Simulation summary

Task: estimate the DFT-PBE result for ErRuSn (space group Pnma).
Answer: volume 21 Å³/atom

Task: estimate the DFT-r2SCAN result for TiTaNb (space group Pnma).
Answer: volume 18 Å³/atom

Experiment gives Cs3F6Tl (I4/mmm) a volume of 22.22 Å³/atom (diffraction).
Q: What does DFT-PBEsol give for Cs3F6Tl (space group Fm-3m)?
A: The volume is 24 Å³/atom.

Q: What does DFT-r2SCAN give for B4Mg2NbNi (space group R-3m)?
A: The volume is 11 Å³/atom.

Q: What does r2SCAN+rVV10 give for K5As2O4(N3)3 (space group Cm)?
A: The volume is 18 Å³/atom.

As measured, Cd3P2 (Pn-3m) has a volume of 22.25 Å³/atom (diffraction).
Task: estimate the DFT-r2SCAN result for Cd3P2 (space group P-3m1) (nonmagnetic calculation).
Answer: volume 21 Å³/atom

Task: estimate the r2SCAN+U result for BaO6PaU (space group P42/mmc).
Answer: volume 18 Å³/atom

When HMnO2 (P21/c) is measured, the volume is 8.45 Å³/atom (diffraction).
Q: What does r2SCAN+U give for gamma-HMnO2 (space group P21/c)?
A: The volume is 8 Å³/atom.

Q: What does DFT-r2SCAN give for Ba2MoO6Ta (space group P-6m2)?
A: The volume is 15 Å³/atom.

Task: estimate the DFT-r2SCAN result for U2Ni3Si6 (space group Cmmm).
Answer: volume 15 Å³/atom

Task: estimate the DFT-HSE06 result for BeSe2Zn (space group I-42d).
Answer: volume 20 Å³/atom

Task: estimate the DFT-r2SCAN result for Mg2RuSn (space group F-43m).
Answer: volume 17 Å³/atom

Task: estimate the DFT-PBE result for RhVO4 (space group Cmmm).
Answer: volume 10 Å³/atom

Task: estimate the DFT-r2SCAN result for AgF6KMgRb (space group P4mm).
Answer: volume 15 Å³/atom

Measurements on RbVO3 (Pbcm) find a volume of 17.18 Å³/atom (diffraction).
Q: What does r2SCAN+rVV10 give for RbVO3 (space group Pbcm)?
A: The volume is 17 Å³/atom.

Task: estimate the r2SCAN+rVV10 result for ordered ThI2.5Br0.5Cl (space group P1).
Answer: volume 35 Å³/atom

Task: estimate the DFT-r2SCAN result for BaC2Pd (space group P4/nmm).
Answer: volume 23 Å³/atom

Task: estimate the DFT-r2SCAN result for ZrTiAsTe (space group P3m1).
Answer: volume 21 Å³/atom

Q: What does DFT-PBE give for F5KTi (space group Cmcm)?
A: The volume is 17 Å³/atom.

Q: What does DFT-r2SCAN give for eta carbide (CFe2)?
A: The volume is 9 Å³/atom.

Q: What does DFT-r2SCAN give for NbSb (space group P63/mmc)?
A: The volume is 21 Å³/atom.

Q: What does r2SCAN+D4 give for YCuSeS (space group P21/c)?
A: The volume is 19 Å³/atom.

Task: estimate the DFT-r2SCAN result for Ga4S4Si (space group I-4).
Answer: volume 22 Å³/atom

Q: What does DFT-PBE give for LiPdH (space group P4/mmm)?
A: The volume is 10 Å³/atom.

When LaCuS2 (P21/c) is measured, the volume is 20.70 Å³/atom (diffraction).
Task: estimate the DFT-HSE06 result for LaCuS2 (space group P21/c).
Answer: volume 21 Å³/atom

When KMnO4V (P21/c) is measured, the volume is 14.10 Å³/atom (293 K, diffraction).
Q: What does r2SCAN+U give for KMnO4V (space group P321)?
A: The volume is 16 Å³/atom.

Q: What does r2SCAN+rVV10 give for AcNSn (space group C2/m)?
A: The volume is 24 Å³/atom.

Q: What does optB86b-vdW give for AlCl2F (space group C2/m)?
A: The volume is 20 Å³/atom.

Task: estimate the DFT-PBE result for GeThZn (space group P63/mmc).
Answer: volume 22 Å³/atom

Task: estimate the DFT-PBE result for InPdSc (space group P-62m).
Answer: volume 20 Å³/atom

Q: What does DFT-r2SCAN give for BeRe2Si3 (space group C2)?
A: The volume is 12 Å³/atom.

Task: estimate the DFT-r2SCAN result for Bi2CaNi2 (space group P4/nmm).
Answer: volume 22 Å³/atom